Crystal; Space group; Case; Theory; Calculated VBM–CBM gap [eV]; expt.
SnGeSe2; Pmc21; sheet, 1 layer; HSE06@PBE; 1.5; -
Ag2Ni3Sn2; C2/m; -; GGA-PBE; 0.0; -
AlInN5Sc2Y; Imm2; -; HSE; 1.9; -
GeSeSnTe; R3m; -; GGA-PBE; 0.4; -
O8Si3Sn; C2/m; -; GW (G₀W₀@PBE); 5.4; -
AsP; Cmc21; -; PBE+D3(BJ); 0.0; AsP (alloy, Cmce): band gap 0.23 eV (FTIR absorption)
(11-20) GeSi3 surface; P3m1; H-terminated 5.8 Å slab; GGA-PBEsol; 2.1; -
Nb2Ru5Ti3; P2/m; -; LDA; 0.0; -
AlInN2; P4/mmm; -; HSE06@PBE; 2.4; Al0.5In0.5N (alloy, wurtzite, P63mc): optical gap 2.56 eV (film, sputtered on sapphire, degenerate n-type 10^20-10^21 cm-3, Burstein-Moss shifted)
B20 PtAl; P213; -; r²SCAN; 0.0; band gap 0 eV (a metal, no gap)
MgCdSe2; I-42d; (110) surface, 4.2 Å film; PBE0@PBE; 4.0; -
(10-11) CuPt surface; R-3m; slab thickness = 9.2 Å; LDA; 0.0; -
orthorhombic tridymite (O2Si); C2221; (110) surface plane, slab thickness = 4.4 Å; SCAN; 6.1; bulk O2Si (phase not stated): band gap 9.0 eV (indirect)
(0001) ilmenite-type O3SnZn surface; -; slab thickness = 18.7 Å; PBE+D3; 1.8; bulk O3SnZn (R-3): optical gap 3.7 eV (at an unstated temperature, by optical absorption)
AsGa3P2; Imm2; -; HSE06@PBE; 2.1; -
In3AlN4; P3m1; (11-20) surface, 5.1 Å film; HSE06@PBE; 1.4; -
Mg7SiN6; Ibam; -; PBE0@PBE; 3.3; -
SSeW; R3m; -; HSE; 1.4; SSeW (R3m): optical gap 1.84 eV (film, 1 layer, photoluminescence band centre)
GeC; -; sheet; HSE; 2.8; -
(010) CuNaO2 surface; C2/m; slab thickness = 8.3 Å; HSEsol; 1.4; -
CdHg2S4Sn; P4/mmm; -; GGA-PBE; 0.0; -
Al2B2GaN6Sc; Cm; -; GGA-PBE; 2.1; -
(11-20) AlB2P2Sb surface; P3m1; slab thickness = 7.2 Å; HSE06@PBE; 1.0; -
(110) zircon-type HfO4Si surface; -; slab thickness = 7.0 Å; PBE0@PBE; 6.7; bulk HfO4Si (amorphous): band gap 6.0 eV